Calculated properties

cubic NU; DFT-HSE06; lattice constant a: 4.924 Å [observed: a = 4.89 Å (rocksalt, 300 K)]
Magnéli phase O₉V₅ in No. 2; DFT-r2SCAN; b: 6.985 Å; c: 8.366 Å; β: 74.98 degrees; γ: 70.57 degrees [observed: b = 7.005 Å (four-circle X-ray diffraction, on the paper's own axes)]
α-O₃Rh₂; MACE-MPA-0 (a learned potential that was trained on PBE), at its own relaxed structure and not DFT's; V/N: 10.9 Å³ per atom
hcp Gd in No. 194; B3LYP; rigidity modulus μ of the isotropic aggregate: 25.6 GPa; isotropic modulus of elasticity E: 62.6 GPa; orientation-averaged Poisson's ratio: 0.223; C11: 74.6 GPa; C12: 24.7 GPa; C13: 17.4 GPa [observed: shear modulus = 22.2 GPa (300 K), Young's modulus = 54.8 GPa (hexagonal), Poisson's ratio = 0.259 (polycrystal, 295 K), C11 = 67.83 GPa (single crystal, 300 K), C12 = 25.6 GPa (hexagonal, single crystal, 298 K), C13 = 21.32 GPa (hexagonal, single crystal, 298 K)]
orthorhombic ZnSO₄·7H₂O in No. 19; optB86b-vdW; heat of formation: -1.15 eV atom⁻¹ [observed: formation enthalpy = -3077 kJ/mol for ZnSO4(H2O)7 (orthorhombic)]
pyrochlore La2Hf2O7 in Fd-3m; r²SCAN0 (remark: without LO-TO splitting); top zone-centre optical mode: 777 cm^-1 [observed: highest zone-centre phonon = 755 cm⁻¹ (pyrochlore, powder, highest Raman-active mode, F2g, Raman spectroscopy)]
Magnéli phase O₇V₄; DFT (LDA); V/N: 9.2 Å³ per atom [observed: volume = 9.82 Å³/atom (diffraction)]
monoclinic AsCs₃Nb₂Se₁₁ in No. 9; optB88-vdW; theoretical energy band gap: 1.09 eV